DFT results

r2SCAN+rVV10 predicts that BiHgN (C2/m) has an interband imaginary permittivity ε″ at 3 eV of 11 and an interband imaginary permittivity ε″ at 5 eV of 4.2.
r2SCAN meta-GGA predicts that Ti<sub>3</sub>CNS (P-3m1, trigonal) has a L* value of 78, an a* of 3, a color parameter b* of 19 and a CIELAB chroma of 19.
HSE06 hybrid DFT predicts that InPbLiCl<sub>6</sub> (P-31c, trigonal) has a calculated energy gap of 4.11 eV.
r2SCAN meta-GGA gives OsLa<sub>6</sub>O<sub>12</sub> (R-3, rhombohedral) an Os-projected spin moment magnitude from a calculation with spin-orbit coupling of 0.85 Bohr magnetons and a net spin magnetisation including spin-orbit coupling of 1.90 μB per formula unit.
r2SCAN+U shifted to the HSE06 gap predicts that Rb2NaFeOF5 (I4mm) has a refractive index for 589 nm light polarised normal to the c axis of 1.54 and a c-axis refractive index at 589 nm of 1.78.
r2SCAN+U+rVV10 gives MnPbCl<sub>5</sub> (C2/c, monoclinic) a splitting between the top valence band and the next same-spin band of 0.19 eV.
r2SCAN meta-GGA gives Hf2TiAuC (P4/mmm) an orbital-resolved DOS at E<sub>F</sub> for Hf 5d (eV⁻¹ per Hf atom) of 0.40, an orbital-resolved DOS at E<sub>F</sub> for Ti 3d (eV⁻¹ per Ti atom) of 0.81, an orbital-resolved DOS at E<sub>F</sub> for Au 5d (eV⁻¹ per Au atom) of 0.12 and an orbital-resolved DOS at E<sub>F</sub> for C 2p (eV⁻¹ per C atom) of 0.052.
r2SCAN+U predicts that CoAgF<sub>4</sub> (Cmmm, orthorhombic) has a Neel temperature of 50 K, a magnetic ordering temperature in the mean-field approximation of 70 K, a Curie–Weiss temperature of 7.9 K, a width of the magnon spectrum of 14 meV and a maximum spin wave speed c<sub>max</sub> of 2.6 km/s.
r2SCAN meta-GGA gives TiBaO<sub>3</sub> (C2/c, monoclinic) an energy separation ΔE to the next valence band of 0.01 eV.
r2SCAN + spin-orbit coupling predicts that AgHgCl (Pmn21) has a VB spin splitting of 34 meV, a conduction-band spin splitting Δ<sub>c</sub> of 0.00 meV and a spin-splitting parameter α of the conduction band of 0.13 eV Å.
r2SCAN+U predicts that Na2CuMgF6 (P21/c) has a mean atomic volume of 11.3 Å³/atom.
r2SCAN+rVV10 predicts that UScAgSe<sub>4</sub> (Imma, orthorhombic) has a mean atomic volume of 26.7 Å³/atom.
r2SCAN meta-GGA predicts that Pd<sub>4</sub>Sr<sub>2</sub>Ge<sub>3</sub>As (P-4m2, tetragonal) has a mean Sr Bader volume of 18.2 Å^3, a mean Pd Bader volume of 21.2 Å^3, a mean Ge Bader volume of 19.0 Å^3 and a mean As Bader volume of 20.8 Å^3.
r2SCAN meta-GGA gives Sn<sub>4</sub>PtIr (P4/mmm, tetragonal) a DOS at E<sub>F</sub> with SOC of 0.22 per eV per atom.
r2SCAN meta-GGA gives InAu<sub>2</sub>Ba<sub>3</sub> (P4/mmm, tetragonal) an intraband plasma frequency of 3.91 eV, a root-mean-square Fermi velocity of 5.20 ×10⁵ m/s, a ρ<sub>0λ</sub> product of 18.4 ×10⁻¹⁶ Ω m², a smallest intraband plasma frequency of 3.36 eV, an ω<sub>p</sub>,max of 4.16 eV and a figure of merit ρλ along the optimal transport axis of 15.3 ×10⁻¹⁶ Ω m².
r2SCAN+rVV10 predicts that Ac<sub>2</sub>LiRbS<sub>4</sub> (Cmcm, orthorhombic) has a mean Rb Bader volume of 29.8 Å^3, a mean Li Bader volume of 3.6 Å^3, a mean Ac Bader volume of 25.1 Å^3 and a mean S Bader volume of 37.7 Å^3.
r2SCAN + spin-orbit coupling predicts that trigonal Rb<sub>2</sub>GeF<sub>6</sub> has a r²SCAN bandgap including SOC of 7.24 eV.
r2SCAN meta-GGA gives CuSc<sub>3</sub>Se (C2/m, monoclinic) a zz component of the Cu electric-field-gradient tensor in its principal axis system of -4.91 ×10²¹ V/m², an asymmetry parameter of the electric field gradient at Cu of 0.12, a magnitude of e²qQ/h at the Cu site of 26.1 MHz, a highest nuclear quadrupole resonance frequency of copper of 13.1 MHz, a zz component of the Se electric-field-gradient tensor in its principal axis system of 5.76 ×10²¹ V/m² and an asymmetry parameter of the electric field gradient at Se of 0.12.
r2SCAN+rVV10 predicts that In<sub>4</sub>SiS<sub>4</sub> (Cc, monoclinic) has a single-crystal elastic constant C11 of 45.9 GPa, a single-crystal elastic constant C12 of 11.4 GPa, a single-crystal elastic constant C13 of 24.2 GPa, a single-crystal elastic constant C22 of 41.4 GPa, a single-crystal elastic constant C23 of 12.6 GPa and a single-crystal elastic constant C33 of 36.6 GPa.
r2SCAN meta-GGA gives Fe<sub>2</sub>La<sub>2</sub>Si<sub>2</sub>C (C2/m, monoclinic) a net magnetization of 0.00 μB/atom.
r2SCAN meta-GGA predicts that Li<sub>2</sub>U<sub>3</sub>O<sub>15</sub>P<sub>2</sub> (I4<sub>1</sub>/amd, tetragonal) has a mean atomic volume of 14.7 Å³/atom. As measured, it has a volume of 14.39 Å³/atom (diffraction).
r2SCAN meta-GGA gives AlIrFeTa (F-43m, cubic) a modulus of rigidity (G) of 97.4 GPa, an E-modulus of 256 GPa, a negative ratio of transverse to axial strain of 0.31, a density ρ of 13.3 g/cc, a K of 226 GPa and a universal elastic anisotropy index of 0.60.
r2SCAN meta-GGA gives double perovskite ReMgBa<sub>2</sub>O<sub>6</sub> a reflectance at 450 nm of 19 %, a reflectance at 550 nm of 15 %, a reflectance at 633 nm of 13 % and a reflectance at 650 nm of 13 %.
HSE06 hybrid DFT predicts that Ag<sub>3</sub>BrCl<sub>4</sub> (Cc, monoclinic) has a calculated minimum vertical gap between the valence and conduction bands of 0.50 eV.